First-principles data

[HSE06] orthorhombic MgSiN₂ (Pna2₁): calculated band gap = 5.53 eV [expt.: band gap 5.6 eV (wurtzite-type superstructure, orthorhombic, powder, X-ray absorption and emission spectroscopy)]
[HSE06] LuRhO₃ perovskite: calculated band gap = 2.76 eV [expt.: band gap 2.2 eV (perovskite, approximate)]
[r²SCAN] Mg₃MnScN₄ (magnesium manganese scandium nitride) (C2/m): calculated band gap = 0.00 eV
[HSE06] monazite-type CaSeO4 (P21/c): calculated band gap = 5.85 eV
[HSE06 with spin-orbit coupling] Ge1 Se1 Te1 (P2₁/m): calculated band gap = 0.22 eV
[r2SCAN+U] K₉Co₇O₁₆ (potassium cobalt oxide) (C2): calculated band gap = 1.17 eV
[HSE06] LiCuMnSe₂ (lithium copper manganese selenide) (P3m1): calculated band gap = 2.21 eV
[HSE06] Li₃VO₄ (lithium vanadium oxide) (Pmn2₁): calculated band gap = 5.74 eV [expt.: optical gap 3.87 eV (single crystal, UV-visible transmission edge)]
[HSE06] ZnP₄ (zinc phosphide) (P2₁/c): calculated band gap = 0.69 eV
[r²SCAN] Y₂MoN₃ (yttrium molybdenum nitride) (P2₁/m): calculated band gap = 0.00 eV
[r2SCANh] Ca₃MgSe₄ (calcium magnesium selenide) (Pm3̄m): calculated band gap = 2.35 eV
[HSE06] BiNbO₄ (bismuth niobium oxide) (Cc): calculated band gap = 4.58 eV [expt.: BiNbO4 (phase not stated): band gap 3.5 eV]
[r²SCAN] Mn2CoIrSi2 (Pmn21): calculated band gap = 0.00 eV
[r²SCAN] YAl₃O₆ (yttrium aluminum oxide) (C2/c): calculated band gap = 5.25 eV
[DD-RSH-CAM with spin-orbit coupling] Nb1 O5 P1 (C2/c): calculated band gap = 5.97 eV
[HSE06] C1 O2 (P2₁2₁2₁): calculated band gap = 6.53 eV
[HSE06] As2 Cu1 F12 O8 S4 (P2₁/c): calculated band gap = 4.18 eV
[r²SCAN] Th2MoOs3 (R-3m): calculated band gap = 0.00 eV
[r2SCAN0] Cs1 O3 P1 (Pma2): calculated band gap = 7.97 eV
[HSE06] MgSc₂O₄ (magnesium scandium oxide) (Cmc2₁): calculated band gap = 4.56 eV
[r²SCAN] YCu3O3 (R-3c): calculated band gap = 0.00 eV
[HSEsol] RhNbO4 (P-421m): calculated band gap = 2.81 eV
[r²SCAN] LiAlW₂N₄ (lithium aluminum tungsten nitride) (Pnnm): calculated band gap = 0.89 eV
[HSE06] Rb₃PdO₂ (rubidium palladium oxide) (P4₁2₁2): calculated band gap = 1.68 eV
[r2SCAN+rVV10] Ca2 I1 N1 (R3̄m): calculated band gap = 2.68 eV
[r²SCAN] BeAl2O4 (P-3m1): calculated band gap = 7.42 eV [expt.: BeAl2O4 (Pnma): band gap 9.0 eV (approximate value)]
[r2SCAN+rVV10] Bi2 Po1 Te2 (C2/m) (remark: without spin-orbit coupling): calculated band gap = 0.48 eV
[HSE06] Ag1 In1 S1 Se3 Zn2 (P1): calculated band gap = 1.57 eV
[r²SCAN] Sc₂Ge (scandium germanide) (I4/mmm): calculated band gap = 0.00 eV
[r²SCAN] Ca₂MnNbO₆ (calcium manganese niobium oxide) (P1): calculated band gap = 0.00 eV
[r²SCAN] Cs-Li-Tl-Sn compound Cs₆LiTl₅Sn₇ (P1): calculated band gap = 1.07 eV
[r²SCAN] Sr₂Bi₃RuO₁₂ (strontium bismuth ruthenium oxide) (C2): calculated band gap = 1.11 eV